Simulation summary

We ran PET-OMAD-S (machine-learned potential) on hexagonal Zr₂AlN (P6₃/mmc, hexagonal) and found that its formation energy is -1.22 eV/atom.
We ran DFT-PBE on Sc4Se3N (Pm-3m) and found that its formation energy is -1.34 eV/atom.
When Sc2AlC2 (I4/mmm) is calculated with r2SCAN+rVV10, the formation energy is -0.59 eV/atom.
When tetragonal CaAl₂Se₄ (I4̄, tetragonal) is calculated with PET-OMAD-S+D3(BJ) (machine-learned potential), the formation energy is -1.11 eV/atom.
When trigonal CdMgSSe (P3m1, trigonal) is calculated with DFT-PBEsol, the formation energy is -0.94 eV/atom.
When cubic TaCu₂Ga (Fm3̄m, cubic) is calculated with DFT-PBEsol, the formation energy is 0.09 eV/atom.
We ran PBEsol+SOC on tetragonal LaRhSi₃ (I4mm, tetragonal) (remark: doubtful: it includes the strain energy of another functional's geometry) and found that its formation energy is -0.91 eV/atom.
When trigonal ZrTaCN (P3m1, trigonal) is calculated with WC (remark: doubtful: it includes the strain energy of another functional's geometry), the formation energy is -1.31 eV/atom.
When cubic ZrPtGe (F4̄3m, cubic) is calculated with DFT-PBEsol, the formation energy is -1.04 eV/atom.
When tetragonal PtCd (P4/mmm, tetragonal) is calculated with SevenNet-l3i5 (machine-learned potential), the formation energy is -0.33 eV/atom.
When trigonal Ti₃Ni₂ (P3̄m1, trigonal) is calculated with SevenNet-l3i5 (machine-learned potential), the formation energy is -0.18 eV/atom.
When orthorhombic TiTa₂ (Cmcm, orthorhombic) is calculated with PET-OMAD-S (machine-learned potential), the formation energy is 0.05 eV/atom.
We ran DFT (LDA) on tetragonal CaNi₂Si₂ (I4/mmm, tetragonal) and found that its formation energy is -0.72 eV/atom.
When rhombohedral ordered W₀.₈Mo₀.₂ (R3̄m, rhombohedral) is calculated with PET-OMAD-S (machine-learned potential), the formation energy is 0.00 eV/atom.
When A15 V₃Sb is calculated with MACE-MPA-0 (machine-learned potential), the formation energy is -0.16 eV/atom.
When trigonal CoCuAl₃ (P3m1, trigonal) is calculated with DFT-PBE, the formation energy is -0.40 eV/atom.
We ran DFT-PBE on cubic TiNb₃C₄ (Pm3̄m, cubic) (remark: doubtful: it includes the strain energy of another functional's geometry) and found that its formation energy is -0.72 eV/atom.
We ran MACE-MPA-0 (machine-learned potential) on Zn2SSe (P-6m2) and found that its formation energy is -0.44 eV/atom.
We ran DFT-PBEsol on L12 HfAl₃ and found that its formation energy is -0.39 eV/atom. Measurements on HfAl3 (I4/mmm) find a formation enthalpy of -148 kJ/mol (powder, 300 K, high-temperature direct drop calorimetry).
When tetragonal TaMoN (P4/nmm, tetragonal) is calculated with DFT-r2SCAN (remark: doubtful: it includes the strain energy of another functional's geometry), the formation energy is -0.88 eV/atom.
We ran WC on L12 ScGa₃ (Pm3̄m, cubic) (remark: doubtful: it includes the strain energy of another functional's geometry) and found that its formation energy is -0.56 eV/atom.
When cubic Ni₃CdP (Pm3̄m, cubic) is calculated with DFT-PBE (remark: doubtful: it includes the strain energy of another functional's geometry), the formation energy is -0.08 eV/atom.
When TaNbP2 (P4/mmm) is calculated with TPSS, the formation energy is -0.51 eV/atom.
We ran PET-OMat-S (machine-learned potential) on tetragonal Ti₂NbRu₃ (P4/mmm, tetragonal) and found that its formation energy is -0.56 eV/atom.
When beta-cristobalite SiO₂ (I4̄2d, tetragonal) is calculated with DFT-PBEsol, the formation energy is -2.88 eV/atom. Measurements on SiO2 (phase not stated) find a formation enthalpy of -911 kJ/mol (298 K, crystalline).
We ran DFT-PBEsol on cubic CsMgF₃ (Pm3̄m, cubic) and found that its formation energy is -3.20 eV/atom.
We ran DFT-r2SCAN on hexagonal NbW₂CN₂ (P6̄m2, hexagonal) and found that its formation energy is -0.66 eV/atom.
We ran optB88-vdW on hexagonal Mo₃ZrN₄ (P6̄m2, hexagonal) and found that its formation energy is -0.71 eV/atom.
We ran MACE-MPA-0 (machine-learned potential) on Ba2RuTaO6 (Fm-3m) and found that its formation energy is -2.60 eV/atom.
We ran DFT-r2SCAN on Ag2CuIn (I-4m2) and found that its formation energy is 0.03 eV/atom.
We ran SevenNet-0 (machine-learned potential) on tetragonal ordered Sc₀.₅In₀.₅N (P4/nmm, tetragonal) and found that its formation energy is -0.83 eV/atom.
We ran DFT-PBEsol on RhCu (P3m1) and found that its formation energy is 0.06 eV/atom.